Relaxed structures from a DFT study of P on O's site in Y2O3 (Ia-3)

They can include metastable forms and reference structures, such as a clean host or a free molecule. Learned potentials proposed many of the starting structures, and made any amorphous part.

A periodic cell (O95PY64, charge +7), relaxed in r2SCAN:
160
Lattice="-10.6087 -10.6087 0 -10.6087 0 -10.6087 0 -10.6087 -10.6087" pbc="T T T"
O -12.104 -11.976 -20.169
O -14.883 -14.436 -19.84
O -17.268 -16.987 -19.713
Y -13.603 -15.917 -18.6
Y -12.958 -10.617 -18.597
Y -15.912 -13.233 -18.255
Y -10.644 -7.927 -18.259
O -17.254 -14.878 -17.385
O -14.542 -11.66 -17.411
O -16.844 -19.744 -17.273
O -14.93 -17.386 -17.257
O -11.683 -12.126 -17.315
O -9.189 -9.522 -17.25
O -19.659 -17.236 -17.048
O -14.387 -14.509 -16.981
O -12.072 -9.259 -16.965
Y -18.486 -18.799 -16.335
Y -10.723 -10.755 -16.064
Y -13.219 -18.208 -15.973
Y -15.762 -15.751 -15.996
Y -10.614 -15.916 -15.906
Y -18.575 -13.607 -15.922
Y -13.293 -12.908 -15.911
O -9.115 -11.933 -14.961
O -12.116 -14.517 -14.865
O -14.407 -9.266 -14.873
O -14.431 -19.869 -14.837
O -11.638 -6.846 -14.566
O -11.695 -17.406 -14.539
O -17.037 -14.664 -14.476
O -14.894 -12.155 -14.534
O -11.965 -11.63 -14.459
O -14.563 -16.904 -14.425
O -19.912 -14.831 -14.399
O -9.236 -14.825 -14.42
O -8.585 -7.283 -14.294
O -6.909 -9.076 -14.189
Y -10.656 -13.3 -13.632
Y -15.435 -18.589 -13.511
Y -8.156 -11.057 -13.297
Y -13.599 -10.618 -13.277
P -7.766 -8.107 -13.314
Y -12.967 -5.26 -13.286
Y -12.877 -15.893 -13.245
Y -2.92 -10.702 -13.216
Y -18.493 -15.671 -13.104
Y -10.595 -18.584 -12.93
Y -15.903 -13.287 -12.915
Y -5.24 -13.344 -12.936
Y -10.782 -7.743 -12.869
O -6.795 -7.227 -12.508
O -8.66 -8.973 -12.408
O -11.828 -9.544 -12.157
O -11.982 -20.179 -12.077
O -9.233 -16.969 -12.111
O -14.555 -14.929 -12.072
O -17.272 -11.716 -12.091
O -6.589 -11.708 -12.132
O -11.639 -14.394 -11.996
O -20.162 -12.126 -11.956
O -9.498 -12.051 -12.017
O -14.806 -9.148 -11.983
O -11.667 -3.815 -11.968
O -4.194 -9.114 -11.914
O -9.267 -6.354 -11.877
O -12.117 -17.286 -11.658
O -6.778 -14.545 -11.655
O -14.401 -12.028 -11.678
O -12.144 -6.654 -11.66
O -17.425 -14.593 -11.579
O -3.805 -11.994 -11.645
Y -7.95 -18.251 -10.621
Y -10.591 -15.935 -10.619
Y -13.24 -13.626 -10.616
Y -7.918 -12.975 -10.557
Y -18.573 -12.899 -10.57
Y -10.716 -10.748 -10.554
Y -21.199 -10.607 -10.607
Y -15.888 -10.638 -10.621
Y -5.271 -10.644 -10.558
Y -13.258 -8.328 -10.592
Y -2.582 -8.28 -10.551
Y -15.911 -5.331 -10.618
Y -13.273 -2.987 -10.585
Y -15.836 -15.78 -10.47
Y -10.691 -5.248 -10.519
Y -8.083 -7.568 -10.326
O -9.115 -14.527 -9.581
O -12.104 -12.01 -9.582
O -6.892 -9.252 -9.631
O -14.38 -6.71 -9.566
O -3.843 -6.667 -9.576
O -9.14 -3.925 -9.557
O -17.38 -9.262 -9.533
O -11.575 -9.16 -9.262
O -9.558 -17.405 -9.239
O -14.85 -14.406 -9.208
O -16.941 -12.119 -9.197
O -6.353 -12.097 -9.239
O -9.248 -11.663 -9.154
O -1.035 -9.119 -9.204
O -6.723 -6.355 -9.225
O -11.979 -14.877 -9.116
O -14.489 -9.59 -9.126
O -3.953 -9.552 -9.105
O -9.638 -6.782 -9.129
O -12.016 -4.23 -9.074
O -9.217 -1.02 -9.058
Y -15.859 -7.963 -8.354
Y -10.604 -13.299 -8.275
Y -5.303 -7.97 -8.289
Y -10.614 -2.65 -8.314
Y -8.256 -15.871 -8.03
Y -18.168 -10.671 -7.983
Y -12.886 -10.619 -7.95
Y -7.644 -10.627 -7.929
Y -8.34 -5.268 -7.903
Y -2.961 -5.318 -7.929
Y -5.292 -2.687 -7.589
Y -10.622 -7.983 -7.549
O -14.5 -11.676 -6.817
O -9.24 -9.577 -6.793
O -12.013 -6.354 -6.79
O -1.357 -6.368 -6.794
O -6.682 -4.275 -6.819
O -9.539 -14.427 -6.676
O -11.646 -12.118 -6.692
O -6.362 -9.132 -6.71
O -4.258 -6.818 -6.705
O -9.574 -3.803 -6.681
O -6.808 -12.013 -6.351
O -3.801 -3.946 -6.355
O -12.136 -9.248 -6.34
O -9.129 -6.677 -6.322
O -6.746 -1.365 -6.285
Y -15.748 -10.704 -5.419
Y -10.617 -15.896 -5.328
Y -13.216 -12.965 -5.32
Y -10.582 -10.63 -5.291
Y -5.325 -10.608 -5.306
Y -7.953 -8.303 -5.284
Y -2.685 -7.651 -5.32
Y -5.303 -5.337 -5.298
Y -7.937 -3.043 -5.332
O -6.785 -6.69 -4.255
O -1.488 -3.953 -4.271
O -9.111 -12.006 -4.244
O -9.565 -9.133 -3.926
O -6.35 -3.808 -3.938
O -4.245 -1.496 -3.943
O -11.99 -11.673 -3.819
O -6.672 -9.575 -3.806
O -3.913 -6.368 -3.832
Y -10.643 -13.222 -2.962
Y -5.302 -7.971 -2.985
Y -8.28 -10.619 -2.646
Y -7.617 -5.327 -2.65
O -3.912 -4.281 -1.483
O -6.341 -6.819 -1.373
O -9.107 -9.248 -1.042

A periodic cell (O47PY32, charge +7), relaxed in r2SCAN with forces of up to 0.27 eV/Å left:
80
Lattice="0 0 -10.6087 0 10.6087 0 10.6087 0 0" pbc="T T T"
Y 10.603 5.333 -10.565
Y 2.642 8.323 -10.592
Y 2.641 2.97 -10.541
Y 5.253 5.328 -10.525
Y 7.922 7.633 -10.543
O 3.808 1.335 -9.578
O 6.846 3.904 -9.567
O 1.497 6.723 -9.564
O 9.144 9.181 -9.577
O 9.556 1.459 -9.278
O 6.732 0.972 -9.218
O 6.328 6.769 -9.191
O 4.235 9.097 -9.206
O 1.022 3.849 -9.054
O 9.219 6.299 -9.052
O 3.909 4.178 -8.97
O 1.348 9.635 -9.043
Y 5.413 2.533 -8.513
Y 10.589 7.951 -8.314
Y 2.314 5.414 -8.062
Y 7.592 5.306 -7.958
Y 8.217 10.493 -8.043
Y 3.045 10.551 -7.972
Y 10.341 2.65 -7.717
Y 5.25 7.857 -7.613
O 4.394 1.399 -6.769
O 6.631 9.471 -6.829
O 1.026 6.693 -6.682
O 9.518 9.023 -6.679
O 6.056 3.776 -6.575
O 9.142 4.173 -6.622
O 3.931 6.064 -6.571
O 1.221 1.328 -6.399
O 8.934 1.256 -6.445
O 6.846 6.689 -6.379
O 3.758 9.136 -6.353
Y 3.923 3.336 -5.992
O 1.602 3.689 -5.895
Y 7.701 2.8 -5.448
Y 5.329 10.435 -5.432
Y 10.552 5.448 -5.343
Y 7.925 8.256 -5.291
Y 10.354 10.419 -5.337
P 1.374 2.305 -5.198
Y 2.627 7.567 -5.243
Y 5.587 5.645 -4.981
O 0.052 2.398 -4.411
O 2.517 1.858 -4.316
O 1.412 9.316 -4.275
O 6.433 1.379 -4.235
O 9.085 6.597 -4.209
O 4.203 4.097 -4.077
O 6.316 9.053 -3.944
O 7.061 4.177 -3.794
O 1.309 6.303 -3.794
O 4.2 6.891 -3.826
O 9.165 9.518 -3.794
Y 10.588 7.951 -2.932
Y 5.544 2.884 -2.781
Y 2.979 5.322 -2.558
Y 2.28 10.515 -2.606
Y 7.544 10.572 -2.638
Y 8.264 5.453 -2.459
Y 5.273 7.983 -2.241
Y 0.031 2.648 -2.122
O 3.918 9.657 -1.581
O 9.24 1.032 -1.545
O 6.611 6.317 -1.466
O 6.361 1.466 -1.355
O 1.375 4.252 -1.392
O 1.082 9.14 -1.399
O 4.242 3.817 -1.258
O 9.563 6.847 -1.288
O 1.481 1.37 -1.141
O 9.157 3.917 -1.137
O 3.788 6.705 -0.978
O 6.787 9.214 -1.038
Y 7.977 2.276 -0.047
Y 5.304 10.57 -0.006
Y 10.575 10.551 -0.011

A periodic cell (O47PY32, charge +7), relaxed in HSE06 with forces of up to 0.17 eV/Å left:
80
Lattice="0 0 -10.6087 0 10.6087 0 10.6087 0 0" pbc="T T T"
Y 5.378 5.344 -10.583
Y 7.961 7.637 -10.569
Y 5.3 0.026 -10.544
Y 7.878 2.407 -10.515
Y 2.805 3.16 -10.485
Y 0.006 5.309 -10.511
Y 2.831 8.2 -10.423
Y 10.553 10.59 -10.156
O 3.691 1.361 -9.643
O 6.824 3.95 -9.535
O 1.499 6.678 -9.544
O 9.121 9.276 -9.466
O 9.522 1.548 -9.204
O 1.082 3.796 -9.203
O 6.383 6.82 -9.207
O 4.294 9.13 -9.167
O 6.653 1.083 -9.095
O 3.968 4.3 -9.092
O 9.242 6.355 -9.104
O 1.408 9.517 -9.083
Y 5.348 2.711 -8.277
Y 10.603 7.863 -8.246
Y 3.048 0 -7.92
Y 8.193 0.036 -7.876
Y 2.33 5.32 -7.923
Y 7.63 5.317 -7.937
Y 0.012 2.709 -7.568
Y 5.319 7.926 -7.595
O 9.232 4.245 -6.795
O 3.953 6.338 -6.79
O 6.671 9.544 -6.779
O 1.448 1.075 -6.698
O 4.314 1.506 -6.744
O 6.357 3.817 -6.669
O 1.069 6.795 -6.677
O 9.523 9.074 -6.626
O 9.177 1.329 -6.298
O 1.497 3.939 -6.327
O 6.816 6.682 -6.333
O 3.808 9.255 -6.268
Y 0.081 10.496 -5.569
Y 2.866 2.45 -5.469
Y 5.361 0.029 -5.383
Y 10.601 5.329 -5.392
Y 7.859 8.227 -5.359
Y 7.941 3.001 -5.315
Y 5.341 5.319 -5.29
Y 2.715 7.533 -5.337
O 1.449 9.114 -4.266
O 6.762 1.396 -4.24
O 3.872 3.947 -4.247
O 9.148 6.803 -4.215
O 9.565 3.914 -3.969
O 3.876 1.124 -3.901
O 4.279 6.812 -3.889
O 6.383 9.147 -3.904
O 6.717 4.281 -3.805
O 1.4 6.217 -3.804
O 9.472 9.874 -3.452
O 0.69 1.036 -3.342
Y 5.339 2.734 -2.98
Y 0.077 7.676 -3.023
Y 2.689 10.305 -2.985
Y 8.231 5.378 -2.654
Y 7.351 0.018 -2.628
Y 3.078 5.298 -2.632
P 10.386 0.083 -2.535
Y 10.543 3.065 -2.379
Y 5.34 7.894 -2.27
O 0.665 9.789 -1.654
O 9.516 0.952 -1.603
O 1.452 4.162 -1.442
O 6.734 6.392 -1.449
O 3.834 9.489 -1.434
O 6.404 1.506 -1.348
O 4.329 3.848 -1.345
O 9.661 6.813 -1.335
O 9.105 3.917 -1.083
O 3.856 6.679 -0.997
O 6.75 9.256 -1.011

A periodic cell (O47PY32, charge +6, net moment 1 μB), relaxed in HSE06:
80
Lattice="0 0 -10.6087 0 10.6087 0 10.6087 0 0" pbc="T T T"
Y 5.375 5.327 -10.58
Y 7.973 7.645 -10.576
Y 5.299 0.036 -10.536
Y 7.884 2.393 -10.522
Y 2.771 3.105 -10.521
Y 0.023 5.322 -10.509
Y 2.85 8.197 -10.413
Y 0.006 0.039 -10.208
O 3.782 1.392 -9.566
O 6.836 3.943 -9.536
O 1.512 6.691 -9.531
O 9.157 9.291 -9.494
O 9.528 1.553 -9.211
O 1.088 3.811 -9.199
O 6.391 6.814 -9.21
O 4.312 9.131 -9.17
O 6.676 1.077 -9.097
O 3.967 4.29 -9.101
O 9.249 6.372 -9.095
O 1.43 9.533 -9.105
Y 5.348 2.707 -8.281
Y 0.009 7.887 -8.257
Y 3.062 0.01 -7.93
Y 8.224 0.025 -7.895
Y 2.35 5.319 -7.927
Y 7.642 5.314 -7.934
Y 0.02 2.711 -7.576
Y 5.333 7.926 -7.593
O 9.246 4.245 -6.781
O 3.965 6.343 -6.778
O 6.684 9.549 -6.772
O 1.457 1.079 -6.714
O 4.329 1.506 -6.724
O 6.382 3.816 -6.661
O 1.081 6.807 -6.667
O 9.535 9.069 -6.627
O 9.191 1.327 -6.312
O 1.513 3.937 -6.334
O 6.832 6.687 -6.332
O 3.82 9.246 -6.317
Y 0.104 10.495 -5.57
Y 2.873 2.445 -5.471
Y 5.331 0.004 -5.365
Y 0.017 5.318 -5.374
Y 7.966 2.988 -5.296
Y 5.357 5.318 -5.29
Y 2.726 7.569 -5.314
Y 7.877 8.237 -5.347
O 3.877 3.948 -4.255
O 6.737 1.392 -4.248
O 9.158 6.778 -4.22
O 1.488 9.166 -4.215
O 3.85 1.114 -3.896
O 9.618 3.878 -3.932
O 4.298 6.796 -3.893
O 6.367 9.127 -3.911
O 6.734 4.269 -3.796
O 1.425 6.245 -3.818
O 9.367 9.808 -3.505
O 0.506 1 -3.439
Y 5.323 2.732 -2.985
Y 0.083 7.683 -3.029
Y 2.594 10.46 -2.814
Y 7.3 0.014 -2.628
P 10.256 0.047 -2.586
Y 3.082 5.307 -2.63
Y 8.263 5.351 -2.64
Y 0.004 3.019 -2.305
Y 5.327 7.894 -2.271
O 9.379 0.906 -1.657
O 0.507 9.731 -1.706
O 6.742 6.383 -1.456
O 4.318 3.848 -1.353
O 1.443 4.284 -1.43
O 3.825 9.487 -1.425
O 6.374 1.513 -1.346
O 9.661 6.807 -1.342
O 9.132 3.899 -1.059
O 3.868 6.679 -0.994
O 6.732 9.249 -1.006

A periodic cell (O47PY32, charge +7), relaxed in DD-RSH-CAM with forces of up to 0.10 eV/Å left:
80
Lattice="0 0 -10.6087 0 10.6087 0 10.6087 0 0" pbc="T T T"
Y 5.381 5.343 -10.584
Y 7.955 7.627 -10.566
Y 5.302 0.028 -10.543
Y 7.874 2.411 -10.508
Y 2.818 3.179 -10.475
Y 0.009 5.319 -10.506
Y 2.848 8.192 -10.411
Y 10.531 10.561 -10.154
O 3.707 1.374 -9.638
O 6.821 3.947 -9.529
O 1.497 6.686 -9.534
O 9.111 9.258 -9.45
O 9.525 1.533 -9.208
O 1.09 3.812 -9.199
O 6.387 6.811 -9.206
O 4.296 9.138 -9.167
O 6.659 1.088 -9.102
O 3.975 4.304 -9.09
O 9.244 6.358 -9.108
O 1.407 9.516 -9.094
Y 5.353 2.712 -8.276
Y 10.603 7.859 -8.238
Y 3.051 0.001 -7.926
Y 8.194 0.035 -7.873
Y 2.332 5.322 -7.919
Y 7.631 5.314 -7.937
Y 0.013 2.713 -7.572
Y 5.318 7.924 -7.596
O 4.316 1.499 -6.751
O 9.236 4.243 -6.787
O 3.949 6.345 -6.78
O 6.673 9.54 -6.777
O 1.45 1.074 -6.692
O 6.365 3.823 -6.67
O 1.073 6.787 -6.675
O 9.523 9.086 -6.617
O 9.182 1.334 -6.309
O 1.496 3.932 -6.332
O 6.806 6.681 -6.343
O 3.812 9.248 -6.286
Y 0.075 10.508 -5.565
Y 2.879 2.451 -5.484
Y 5.353 0.019 -5.386
Y 0.002 5.322 -5.388
Y 7.851 8.219 -5.371
Y 7.941 3.006 -5.318
Y 5.34 5.318 -5.291
Y 2.718 7.534 -5.336
O 1.454 9.121 -4.26
O 6.75 1.396 -4.241
O 3.882 3.939 -4.249
O 9.149 6.804 -4.219
O 9.565 3.919 -3.961
O 3.864 1.116 -3.913
O 4.276 6.801 -3.884
O 6.391 9.148 -3.908
O 6.722 4.278 -3.812
O 1.403 6.228 -3.802
O 9.476 9.893 -3.438
O 0.666 1.028 -3.324
Y 5.342 2.735 -2.987
Y 0.069 7.679 -3.037
Y 2.677 10.313 -2.976
Y 8.233 5.382 -2.656
Y 7.342 0.015 -2.634
Y 3.083 5.295 -2.636
P 10.372 0.091 -2.529
Y 10.534 3.07 -2.372
Y 5.34 7.891 -2.269
O 0.641 9.807 -1.665
O 9.519 0.948 -1.606
O 6.412 1.5 -1.35
O 4.329 3.854 -1.351
O 1.452 4.152 -1.439
O 6.737 6.394 -1.446
O 3.823 9.48 -1.436
O 9.663 6.809 -1.345
O 9.108 3.919 -1.081
O 3.866 6.68 -0.998
O 6.742 9.254 -1.017

A periodic cell (O47PY32, charge +6, net moment 1 μB), relaxed in DD-RSH-CAM:
80
Lattice="0 0 -10.6087 0 10.6087 0 10.6087 0 0" pbc="T T T"
Y 5.377 5.33 -10.58
Y 7.967 7.635 -10.571
Y 5.301 0.035 -10.534
Y 7.882 2.396 -10.516
Y 2.781 3.119 -10.514
Y 0.024 5.326 -10.506
Y 2.862 8.192 -10.403
Y 10.603 0.019 -10.207
O 3.796 1.403 -9.561
O 6.832 3.941 -9.531
O 1.508 6.696 -9.526
O 9.154 9.279 -9.483
O 9.529 1.54 -9.213
O 1.095 3.824 -9.195
O 6.393 6.808 -9.205
O 4.313 9.137 -9.167
O 6.681 1.079 -9.106
O 3.97 4.292 -9.103
O 9.248 6.373 -9.1
O 1.429 9.529 -9.11
Y 5.35 2.705 -8.283
Y 0.006 7.883 -8.252
Y 3.066 0.011 -7.933
Y 8.224 0.025 -7.894
Y 2.349 5.321 -7.923
Y 7.64 5.314 -7.932
Y 0.019 2.715 -7.58
Y 5.331 7.926 -7.589
O 9.247 4.243 -6.775
O 3.963 6.348 -6.77
O 6.687 9.547 -6.769
O 1.46 1.08 -6.709
O 4.327 1.501 -6.728
O 6.385 3.824 -6.663
O 1.083 6.8 -6.669
O 9.536 9.081 -6.622
O 9.195 1.332 -6.32
O 1.508 3.932 -6.337
O 6.824 6.689 -6.337
O 3.823 9.242 -6.323
Y 0.099 10.506 -5.569
Y 2.882 2.448 -5.481
Y 5.33 0.002 -5.369
Y 0.021 5.315 -5.373
Y 7.871 8.233 -5.355
Y 7.963 2.995 -5.301
Y 5.356 5.319 -5.289
Y 2.727 7.564 -5.315
O 3.885 3.942 -4.254
O 6.731 1.395 -4.245
O 9.16 6.782 -4.221
O 1.484 9.164 -4.218
O 3.841 1.111 -3.907
O 9.617 3.883 -3.927
O 4.294 6.791 -3.886
O 6.373 9.133 -3.911
O 6.739 4.267 -3.802
O 1.426 6.253 -3.818
O 9.371 9.822 -3.498
O 0.493 0.988 -3.424
Y 5.326 2.735 -2.99
Y 0.076 7.685 -3.037
Y 2.592 10.454 -2.821
Y 7.295 0.014 -2.631
P 10.247 0.048 -2.584
Y 3.086 5.306 -2.632
Y 8.268 5.353 -2.642
Y 0 3.023 -2.301
Y 5.331 7.891 -2.267
O 9.382 0.896 -1.662
O 0.494 9.742 -1.72
O 6.748 6.384 -1.45
O 4.318 3.855 -1.357
O 1.443 4.28 -1.426
O 3.817 9.476 -1.426
O 6.379 1.507 -1.346
O 9.661 6.801 -1.348
O 9.137 3.896 -1.06
O 3.877 6.681 -0.994
O 6.727 9.248 -1.011
